| Compound | Space group | System | Theory | Remark | Result | observed |
|---|---|---|---|---|---|---|
| TaNb₂W₂Mo | Cmmm | - | GGA-PBEsol | - | electronic density of states near the Fermi level (within about 0.2 eV) 0.671 states/eV per atom; isotropic shear modulus μ (Hill approximation) 86.80 GPa; Hill Young's modulus E_H 233.2 GPa; Poisson's ratio ν_H in the Hill approximation 0.343; polycrystalline longitudinal sound velocity 5.095 km s⁻¹; polycrystalline shear wave velocity 2.488 km s⁻¹ | - |
| Sc4Mn4Pb3Si | I4mm | - | HSE | - | atomic volume 21.2 A^3/atom | - |
| ScIn₅N₆ | P31m | C on the N site (CN) (site 2 of 3), 1 out of 18 | N12 | - | energy of substitution 3.43 eV | - |
| ordered Sn₀.₈Ge₀.₂S₀.₉Se₀.₁ | P1 | neutral Sn monovacancy (VSn) (site 3 of 8), 40-atom supercell, elemental reference states | HSE | doubtful: it includes the strain energy of another functional's geometry | defect formation enthalpy ΔH_f -0.09 eV | - |
| molybdenum monoboride (MoB) | C2/c | Mg on the Mo site (MgMo), 1 out of 14 | optB86b-vdW | - | electronic density of states near the Fermi level (within about 0.4 eV) 0.421 states/eV per atom | - |
| Li₂UN₂ | P3̄m1 | (112̄0)-oriented surface, thickness t = 8.6 Å | GGA-PBEsol | - | magnetic moment per atom 0.39 μ_B/atom | - |
| ordered Cd₀.₅Hg₀.₅S₀.₂₅Te₀.₇₅ | R3m | - | r²SCAN | - | ΔE_f -0.37 eV per atom | - |
| Li₂CaMgCl₆ | R3 | Cu on the Ca site (CuCa), 1 out of 4 | r²SCAN | doubtful: the run may have ended in a false, metastable or unconverged electronic or spin state | theoretical largest gap near E_F 4.870 eV; theoretical energy gap between occupied and unoccupied states 0.000 eV | - |
| LaCo₃CuC | P6/mmm | N on the C site (NC), 1 out of 6 | GGA-PBEsol | - | energy of substitution -0.37 eV | - |
| Ba2ZnSi2O7 | C2/c | - | PBEsol0 | - | theoretical largest gap near E_F 6.683 eV; theoretical energy gap between occupied and unoccupied states 6.683 eV | - |
| Ti2Zr2MoC5 | R3m | neutral Zr-on-Ti antisite (site 2 of 2), 40-atom cell, from the pure elements | PET-OMAD-S (machine-learned potential) | - | defect formation enthalpy ΔH_f -0.01 eV | - |
| ZrZn₃ | P6₃/mmc | (0001)-oriented surface, thickness t = 6.5 Å | HISS | doubtful: it includes the strain energy of another functional's geometry | specific surface energy 1.61 J/m² | - |
| Sc6GeSe2S3 | C2/m | (010) surface, 16.8 Å film | HSE | - | electronic density of states near the Fermi level (within about 0.2 eV) 0.382 states/eV per atom | - |
| Co₄Ni₅ | I4/mmm | (001)-oriented surface, thickness t = 5.2 Å | EAM (force field) | - | specific surface energy 1.97 J/m² | - |
| Zr4FeGa | P4/mcc | (110) surface, 9.1 Å film | r²SCAN | - | specific surface energy 1.54 J/m² | - |
| ordered Hf₀.₅Ti₀.₅Ge₂ | C2/m | - | PET-OMat-S (machine-learned potential) | without LO-TO splitting | highest phonon wavenumber at q = 0 (without LO–TO splitting) 235 cm-1 | - |
| Ta₃NbSi₃ | Cmcm | - | SevenNet-l3i5 (machine-learned potential) | - | isotropic shear modulus μ (Hill approximation) 41.09 GPa; Hill Young's modulus E_H 114.7 GPa; max. Γ phonon freq. (computed cell) 383.1 cm-1; energy of mixing ΔE_mix (reference states: Nb₄Si₃ and Ta₄Si₃, both in space group I4/mmm) -7.145 meV/atom; Poisson's ratio ν_H in the Hill approximation 0.396; polycrystalline longitudinal sound velocity 4.733 km s⁻¹ | - |
| RbKPb2I6 | R3 | S substituting for I (site 1 of 2), 1 in 18 | vdW-DF-C09 | - | theoretical largest gap near E_F 1.738 eV; theoretical energy gap between occupied and unoccupied states 0.000 eV | - |
| CrB-type ZrAl | - | Na on the Zr site (NaZr), 1 out of 12 | GGA-PBEsol | - | energy of substitution 2.48 eV | - |
| FeCo₈Ni₃ | P3̄1m | (101̄0)-oriented surface, thickness t = 7.4 Å | r²SCAN | - | average nearest-neighbor distance 2.374 Å; slab thickness d between the centres of the outermost atoms 6.024 Å; min. internuclear distance 2.347 Å | - |
| VCdI₄ | C2/m | atomically thin sheet, 1 monolayer | r²SCAN+D3(BJ) | - | largest atomic spin magnetic moment 2.791 μB | - |
| WRuCuNi | Pmmm | - | DFT-LDA | - | electronic density of states near the Fermi level (within about 0.4 eV) 0.732 states/eV per atom | - |
| chalcopyrite magnesium silicon phosphide | I4̄2d | - | r²SCANh | - | theoretical largest gap near E_F 2.096 eV; theoretical energy gap between occupied and unoccupied states 2.096 eV | band gap = 2.34 eV (chalcopyrite, UV-vis-NIR transmittance) |
| LiAuC₂ | P6̄m2 | - | sX-LDA | - | theoretical band gap E_g 2.05 eV | - |
| LaCuS₂ | P2₁/c | - | DD-RSH-CAM+SOC | - | theoretical largest gap near E_F 2.451 eV; theoretical energy gap between occupied and unoccupied states 2.451 eV | - |
| TiSe2 | Fd-3m | (001) surface, 7.5 Å film | optB88-vdW | doubtful: it includes the strain energy of another functional's geometry | specific surface energy 0.53 J/m² | - |
| GaAl₃BAs₅ | R3m | - | r²SCAN | - | ΔE_f -0.36 eV per atom | - |
| SnTeS₄ | - | neutral Te on the S site (TeS) (next to 1 Sn and 2 Te) in a sheet, calculated in a cell of 36 atoms | HSE | - | theoretical largest gap near E_F 1.403 eV; theoretical energy gap between occupied and unoccupied states 1.403 eV | - |
| Fe₄Co₇Pt₃ | P4mm | - | GGA-PBEsol | - | unit cell dimension a 2.760 Å; c-axis lattice parameter 21.70 Å | - |
| Ti₇PtAg₄ | C2/m | - | r²SCAN | doubtful: it includes the strain energy of another functional's geometry | energy of mixing ΔE_mix (reference states: Pt₂Ag and Ti₂Ag, both in space group Cmmm) -148.7 meV/atom | - |
| KScSe₂ | R3m | (112̄0)-oriented surface, thickness t = 9.8 Å | GGA-PBEsol | - | ionisation energy 4.33 eV | - |
| Sc₅IrPt₄ | P4/mmm | (101)-oriented surface, thickness t = 12.8 Å | HSE | - | WF 3.57 eV | - |